Simulation summary

Crystal, Space group, Method, Mean atomic volume [Å^3/atom], measured
Sb2O2ICl, "C2/m, #12", r²SCAN, 26, -
Li2TeCl6, "P-31m, #162", r2SCAN+rVV10, 22, -
CaCN2, "R-3m, #166", r²SCAN, 14, volume = 14.54 Å³/atom (diffraction)
ThO2, "Fm-3m, #225", r2SCAN+rVV10, 15, volume = 14.57 Å³/atom (diffraction)
YbCu2Si2, "I4/mmm, #139", r²SCAN, 16, -
Fe2PtGe, "F-43m, #216", r²SCAN, 13, -
TlBiS2, R-3m, r²SCAN, 27, "volume = 26.59 Å³/atom (295 K, diffraction)"
SbAsO3, "Pna21, #33", r2SCAN+rVV10, 17, SbAsO3 (P21/c): volume = 16.22 Å³/atom (diffraction)
Li2HgPb, "P4/mmm, #123", r2SCAN+rVV10, 20, -
CaSi2H4I2, "C2/m, #12", r2SCAN+rVV10, 21, -
Li2Cu3Al, "P-62m, #189", r²SCAN, 13, -
K3NbS4, I-43m, r2SCAN+D3, 28, -
ScCuAl, "P-62m, #189", r²SCAN, 17, -
BNH2, "R3m, #160", r²SCAN, 7, BNH2 (P43212): volume = 10.14 Å³/atom (diffraction)
CsInSiS4, "C2, #5", r2SCAN+rVV10, 30, -
RaGa2, P6/mmm, r²SCAN, 31, -
half-Heusler LiCdP, -, PBEsol, 18, -
Na4ZnTeO6, "C2, #5", HSE06, 12, -
TiGeO4, Cmcm, r²SCAN, 12, -
TbPb2Bi, "P4/mmm, #123", r2SCAN+rVV10, 29, -
Ta2MoB4, "Immm, #71", r²SCAN, 10, -
LaRe2Si2, "Imma, #74", r²SCAN, 19, volume = 18.08 Å³/atom (diffraction)
NaEuCl4, "P-1, #2", r2SCAN+rVV10, 25, -
TcAlSi, "C2/m, #12", r2SCAN+rVV10, 13, -
hexagonal LiBH4, -, r²SCAN, 9, -
Hf2Zr3Ir3N, "P4/mmm, #123", r²SCAN, 17, -
Mg6PdGa2, "P-62m, #189", PBEsol, 19, -
NH4NO3, "Cmm2, #35", optB86b-vdW, 9, "NH4NO3 (P42): volume = 8.65 Å³/atom (123 K, diffraction)"
Ca3GeS4, "R3m, #160", r2SCAN+rVV10, 23, -
TiAu2Zn, Fm-3m, PBE, 17, -
LiAlAs2O7, C2, r2SCAN+rVV10, 11, -
Y2O2(SO4), C2/c, r2SCAN+D4, 12, -